DFT results

compound	space group	case	theory	calculated band gap [eV]	measured
tetragonal BaYSe2F	P4/mmm	-	PBEsol0	3.1	-
K3Sc3Se2STe3	Cm	+1.6% uniaxial strain along [100]	HISS	2.0	-
tetragonal NiAuAgIn	I-4m2	-	r²SCAN+rVV10	0.0	-
gray elemental selenium	-	-3% biaxial strain parallel to (10-10)	r²SCAN+D4	1.1	unstrained Se (hexagonal selenium, P3121): band gap = 1.8 eV (quoted experimental value)
tetragonal ordered MgTe0.5Se0.5	P4/mmm	3/3 superlattice	SOGGA11-X	3.0	-
tetragonal Rb2NaNbSe4	I-42m	-	MS1	2.0	-
tetragonal PtPdSi	P4/nmm	-	HISS+SOC	0.0	-
trigonal Hf2ZrS4Te2	P3m1	-	LDA	0.0	-
rhombohedral YAuO2	R-3m	-	HISS+SOC	3.6	-
tetragonal CaScS2	P4/mmm	-	HSE12s	0.0	-
tetragonal Ba3In2Zn	P4/mmm	-	optB86b-vdW	0.0	-
orthorhombic ordered Cd0.5Zn0.5Te	Pmc21	-	sX-LDA	1.5	-
monoclinic Al3BN2P2	Pm	-	revM06	2.2	-
rhombohedral ordered Cd0.6Zn0.4Se0.2Te0.8	R3m	-	HSE06	1.4	-
LaAlTe2	Pm	-1.2% uniaxial strain along [001]	PBEsol	0.4	-
rhombohedral CdAlPSe	R3m	-	LDA	1.4	-
orthorhombic yttrium vanadate	Cmcm	-	HISS+SOC	5.6	YVO4 (zircon, I41/amd): band gap = 3.8 eV (single crystal, optical absorption and reflectance)
Mg2Zn3S4Te	R3m	-	HISS	1.5	-
monoclinic Sc4TiVNi6	C2/m	under 15 GPa pressure	HISS	0.0	-
Na2N3I	P4/mbm	-	HSE06	4.0	-
trigonal CaMg5As4	P-3m1	-	PBE0	2.3	-
cubic YNi4In	F-43m	-	HSE06	0.0	-
GeSi3	Cmcm	-2.25% biaxial strain in the (001) plane, other dimensions held	MS2	0.7	-
tetragonal CaCo2SiSb	I4mm	+2.4% biaxial strain parallel to (001)	HSE06	0.0	-